ordered Hf₀.₂₅Zr₀.₂₅Ti₀.₅O₂ (Pm) was studied in DFT (r2SCAN), where its calculated lowest direct bandgap equals 3.834 eV.
In experiments on unstrained FeBiO3 (rhombohedrally distorted perovskite, R3c), the ordered moment is 4.11 μB (single crystal, for Fe). Within hybrid DFT (HSE06), alpha-FeBiO₃ ([0001]–[11-20] shear strain: +5.4%) is found to have a calculated lowest direct bandgap of 3.594 eV, a largest atomic spin magnetic moment of 4.051 Bohr magnetons, a strain energy of 3.267 meV/atom and a σ_shear of 1.500 GPa.
In₅LiS₄Se₄ (P-42m) (+1% [110] uniaxial strain) was studied in evGW0@r2SCAN, where its calculated lowest direct bandgap equals 2.357 eV.
Within PBE0, HfMgO₃ (P4mm) is found to have a calculated lowest direct bandgap of 4.649 eV.